Simulation summary

CoPdCu (#164), (0001) in-plane biaxial strain of +0.75% / PW91 / density of states within about 0.2 eV of the Fermi energy: 0.940 states/eV per atom / near-EF spin polarization: -63.45 % / max. atomic spin moment ms: 1.788 μB
LaPtSn (F-43m) / DFT-r2SCAN / density of states within about 0.2 eV of the Fermi energy: 1.858 states/eV per atom / average electron speed at the Fermi level: 1.719 10⁵ m/s
4H-germanium, (0001) in-plane biaxial strain of +2% / PET-OMat-S (machine-learned potential) / E_strain: 7.833 meV per atom / mean in-plane normal stress in the tension-positive convention: 2.520 GPa
Co4Ni3Cu (Pmmm) / DFT (LDA) / formation energy: 0.07 eV per atom
SnSSe, two-dimensional crystal / DFT-r2SCAN / calculated band-gap energy: 1.35 eV
pyrochlore Sb₂Mn₂O₇ / HSE03 (remark: not the ground state) / net magnetic moment μ: 0.55 μB/atom
GaAl₂As₃ (#119), uniaxial strain ∥ [001]: +1% / GFN1-xTB (tight binding) (remark: without LO-TO splitting) / top zone-centre optical mode: 353 cm^-1
TiV₄Si₃ (#140), (001) in-plane biaxial strain of +1.5% / DFT-PBE / E_strain: 7.144 meV per atom / mean in-plane normal stress in the tension-positive convention: 5.765 GPa
ZnSiN2 (P3m1), +2% uniaxial strain along [0001] / DFT (LDA) / directionally averaged hole effective mass (harmonic mean): 0.706 m0 / E_strain: 4.955 meV per atom / uniaxial stress (tension positive): 7.763 GPa
GeBrI, sheet / DFT-PBEsol (remark: doubtful) / CBM depth below vacuum: 4.09 eV
In₅AlP₄As₂ (#156) / GFN1-xTB (tight binding) / cell volume per atom: 25.8 Å³ per atom
ScI3O9 (P63) / SevenNet-0 (machine-learned potential) / c44: 9.48 GPa / Poisson's ratio νH in the Hill approximation: 0.250 / speed of sound (longitudinal, polycrystalline): 2.750 km/s / transverse sound velocity vt of the polycrystalline aggregate: 1.588 km/s / Debye temperature from elastic constants: 205.6 K
Gd₂PtAl₆Si₄ (#166) / PBE+U / lattice constant a: 4.172 angstrom / lattice constant c: 51.28 angstrom; vs observed: a = 4.162, c = 51.048 Å (293 K, diffraction)
Pb3Zn2SeTe4 (C2/m), -0.8% uniaxial strain along [100] / DFT-PBEsol / E_strain: 0.072 meV per atom / uniaxial stress (tension positive): -0.097 GPa
Ti₈Si₅Ge₃ (#6), uniaxial strain ∥ [010]: +2% / DFT-PBE / longest Ti–neighbour distance in the first coordination sphere: 3.077 angstrom / mean transverse strain ε_trans: -1.176 %
MoRu₂IrO₈ (#35) / revTPSS / calculated band-gap energy: 0.00 eV
In₄P₃As (#8), (010) in-plane biaxial strain of -0.5% / DFT-PBEsol / longest In–neighbour distance in the first coordination sphere: 2.618 angstrom / strain perpendicular to the (010) plane: 0.362 %
Mn₂SeTe (#187) / PET-OMat-S (machine-learned potential) / formation energy: -0.22 eV per atom
In₄Al₂N₃As₃ (#25) / PBE+D3 / density of states within about 0.4 eV of the Fermi energy: 0.181 states/eV per atom
Pb₂Ge₂C (#8), cell parameters taken from Sn₂Ge₂C / RPBE (remark: doubtful) / density of states within about 0.2 eV of the Fermi energy: 0.308 states/eV per atom
Ba₄Mg₂In₂Si₃Ge (#42) / DFT-r2SCAN / density of states within about 0.4 eV of the Fermi energy: 0.422 states/eV per atom
ScCuS₂ (#156), uniaxial strain ∥ [0001]: -2.4% / DFT-PBEsol / minimum optical phonon frequency ω_min at the Γ point (imaginary modes negative): 111.0 cm^-1 / one-third of the trace of the high-frequency dielectric tensor: 11.04 / n∞ (orientational average): 3.322
WMoS₂Se₂ (#6), (001) in-plane biaxial strain of -3% / rev-vdW-DF2 / calculated Eg^dir: 1.232 eV; vs observed: WMoS2Se2 (alloy, P63/mmc): optical gap = 1.74 eV (nanostructure, UV-Vis absorbance)
KNi₂PBr (#107), at a pressure of 1 GPa / WC / density of states within about 0.2 eV of the Fermi energy: 0.702 states/eV per atom